## Si3N4, (0001) film, about 7 Å thick
HSE06@PBE results
calculated VBM–CBM gap: 3.34 eV

## tetragonal SrPd2P2 (100) surface (No. 139), 4.2 Å film
GGA-PBEsol results
surface energy γ: 0.92 J/m^2

## trigonal TiSnS3Se (No. 156), neutral S-site vacancy (V_S) (site 2 of 3), under +1.6% of biaxial strain in the (0001) plane, 24-atom cell
PBE+D3(BJ) results
mean outward relaxation of the nearest neighbours around the defect: 0.303 angstrom
largest displacement of a host atom: 0.306 angstrom

## Al2NP (P3m1), (11-20) surface, 6.9 Å film
r²SCAN results
surface energy γ: 0.46 J/m^2

## GeSi3 (P3m1), P substituting for Si (site 5 of 9), 1 in 27
GGA-PBEsol results
remark: doubtful: it includes the strain energy of another functional's geometry
substitution energy: 0.36 eV

## ilmenite NiTiO3 (R-3)
GGA-PBEsol results
remark: not the ground state
largest local magnetic moment (spin contribution): 1.486 μ_B
observed: ordered moment 2.25 μB (for Ni)

## orthorhombic magnesium silicon nitride (010) surface (No. 33), 16.2 Å film
HSE06@PBE results
electron affinity χ: 2.14 eV

## NbSiAs (P4/nmm)
LDA results
remark: doubtful: it includes the strain energy of another functional's geometry
E_form: -0.67 eV atom⁻¹

## monoclinic W2Mo2SeTe7 (No. 6), neutral W-site vacancy (V_W) (next to 2 Se, 4 Te and 2 W), 24-atom cell
vdW-DF-C09 results
electronic density of states near the Fermi level (within about 0.4 eV): 0.472 states/eV per atom

## Pt4SSe7, Sb-for-Pt substitution (Sb_Pt) (site 1 of 3) in a sheet, 1 in 8
GGA-PBE results
unit-cell parameter a: 6.462 angstrom
lattice parameter b: 7.472 angstrom
out-of-plane distance between the outermost atoms: 2.927 angstrom
⟨d⟩ from the doped site to its 6 NNs: 2.744 angstrom
areal strain based on area per atom: 0.473 %

## Co3PdSi4 (R3)
GFN1-xTB (tight binding) results
volume: 12.3 Å^3/atom

## monoclinic Sn2ZrTiS8 (No. 10)
GGA-PBE results
remark: doubtful: it includes the strain energy of another functional's geometry
E_form: -0.82 eV atom⁻¹

## HfMoSe3Te (P3m1)
vdW-DF results
electronic density of states near the Fermi level (within about 0.4 eV): 0.398 states/eV per atom

## monoclinic SiGe (No. 12)
AM05 results
remark: doubtful: it includes the strain energy of another functional's geometry
E_form: 0.02 eV atom⁻¹

## monoclinic lithium zinc germanate (010) surface (No. 12), 5.8 Å film
GGA-PBEsol results
surface energy γ: 1.20 J/m^2

## rhombohedral NaAg3Ta2Sb2O12 (No. 146)
GGA-PBEsol results
hole effective mass (harmonic mean over directions): 2.403 m0

## boron phosphide, Ge-for-B substitution (Ge_B) in a sheet, 1 in 16
r²SCAN results
remark: doubtful
electron affinity χ: 5.02 eV

## argutite (germania), (100) surface, 8.9 Å film
PBE+D3 results
calculated minimum vertical band gap: 2.143 eV
observed: bulk GeO2 (rutile, P42/mnm): band gap 4.68 eV (10 K, optical absorption)

## β-tin (110) surface (No. 141), 10.3 Å film
LDA results
remark: doubtful: it includes the strain energy of another functional's geometry
surface energy γ: 0.73 J/m^2
observed: Sn (I41/amd): mean surface energy 0.685 J/m² (in Sn vapour, wire stretching)

## ilmenite LN, neutral Nb antisite on the Li site (Nb_Li), 40-atom cell, from the pure elements
MACE-MPA-0 (machine-learned potential) results
formation energy: 1.83 eV

## orthorhombic HfPtS2Se2 (110) surface (No. 44), 15.8 Å film
GGA-PBE results
surface energy γ: 0.44 J/m^2

## hcp scandium (10-10) surface (No. 194), 11.5 Å film
r2SCAN+rVV10 results
calculated VBM–CBM gap: 0.00 eV
observed: bulk Sc (P63/mmc): band gap 0 eV (a metal, no gap)

## φ-AgIn2
r²SCAN results
volume: 22.4 Å^3/atom
observed: volume 22.17 Å³/atom (diffraction)

## rhombohedral AgAl3 (010) surface (No. 166), 7.2 Å film
GGA-PBEsol results
surface energy γ: 1.05 J/m^2

## Mg3Cd2Be3S8 (Cmm2)
HSE06@PBE results
calculated VBM–CBM gap: 3.87 eV

## monoclinic GeSiN2O (No. 8), neutral Cu in an interstitial position (Cu_i), 30-atom cell, from the pure elements
r²SCAN results
remark: doubtful: it includes the strain energy of another functional's geometry
formation energy: 3.15 eV

## A15 V3Si (Pm-3n), As substituting for Si, 25% As
PBE+SOC results
remark: doubtful
electronic density of states near the Fermi level (within about 0.4 eV): 1.056 states/eV per atom

## orthorhombic Nb2MoReS8 (No. 25), neutral Mo antisite on the Nb site (Mo_Nb) (site 1 of 2), 24-atom cell, from the pure elements
GGA-PBE results
remark: doubtful: it includes the strain energy of another functional's geometry
formation energy: 0.43 eV

## trirutile zinc antimonate
GGA-PBEsol results
volume: 11.5 Å^3/atom
observed: volume 11.19 Å³/atom (diffraction)

## trigonal Ga3PAs2 (11-20) surface (No. 156), 3.9 Å film
LDA results
electron affinity χ: 3.78 eV

## cubic BAs (F-43m), (110) surface, 13.5 Å film
LAK results
E_vac − E_VBM: 5.35 eV

## tetragonal YLuNi2Sb2 (No. 115)
LDA (VWN) results
remark: doubtful: it includes the strain energy of another functional's geometry
enthalpy of mixing ΔH_mix from the F-43m end members LuNiSb and YNiSb: 3.086 meV atom⁻¹